Computed values

According to r2SCAN, YZnGaGe (space group P3̄m1, #164) has an atomic volume of 20.4 Å³/atom.

According to r2SCAN, CsCo₃O₆ (space group Cmcm, #63) has a maximum local magnetic moment of 0.89 Bohr magnetons, a spontaneous magnetization of 0.00 T and an E(lowest non-FM order) − E(FM) of -31 meV per magnetic atom.

At the r2SCAN level, ReAu11Bi6Sb12Te6 (space group P-3) shows an atomic volume of 26.4 Å³/atom.

At the r2SCAN level, a (112)-oriented surface of HoGa₂ (space group Imma, #74) shows a surface energy per unit area of 1.10 J m⁻².

At the r2SCAN level, Ni₃ZnGa₂ (space group P6̄m2, #187) shows a magnetic moment of 0.00 μB/atom.

According to Slack's formula on r2SCAN's elastic constants, Ca8Gd15AuO32 (space group C2/m) has a phonon thermal conductivity at room temperature (Slack model) of 1.1 W/mK.

According to r2SCAN, EuSbO4 (space group P21/c) has a D_calc of 7.25 g/cm³, an energy above the convex hull of competing phases of -55 meV atom⁻¹ and an atomization energy per atom of 5.01 eV per atom.

At the r2SCAN level, Li2HfO3 (space group C2/m) shows a shear modulus G of 55 GPa and a Young modulus of 139 GPa.

According to the study of doping limits (r2SCAN, against HSE06's band edges), CaCdO₂ (space group R3̄m, #166) has a p-type pinning energy relative to the VBM of 0.41 eV and an n-type doping limit below the CBM of -0.05 eV.

At the r2SCAN+rVV10 level, ScBi (space group P6₃/mmc, #194) shows a magnetic moment of 0.00 μB/atom.

According to r2SCAN, of the electrons alone, at long wavelengths, Pb₃Zr₂TiO₉ (space group P3m1, #156) has a birefringence of 0.083 and an index of refraction of 2.427.

At the r2SCAN level, a (0001)-oriented surface of ScVC₂ (space group P6₃/mmc, #194) (slab: large) shows a H adsorption energy (r2SCAN) of -1.21 eV, a Cl adsorption energy (r2SCAN) of -3.23 eV and an E_ads(H) − E_ads(Cl) (r2SCAN) of 2.02 eV.

At the r2SCAN level, Vac_Ta⁰ in ScTaRu₂ (space group Fm3̄m, #225) shows a change in total cell magnetization due to one vacancy of 0.00 Bohr magnetons.

At the r2SCAN level, a (010)-oriented surface of K₂HfO₃ (space group Pnma, #62) shows a surface energy per unit area of 0.50 J m⁻².

Experiment gives V2O5 (Pmmn) a volume of 12.65 Å³/atom (diffraction). According to r2SCAN, V₂O₅ (space group P4, #75) has an atomic volume of 12.8 Å³/atom.

At the r2SCAN level, Hg3Zn2Be5Te10 (space group I-4) shows a B0 of 51 GPa.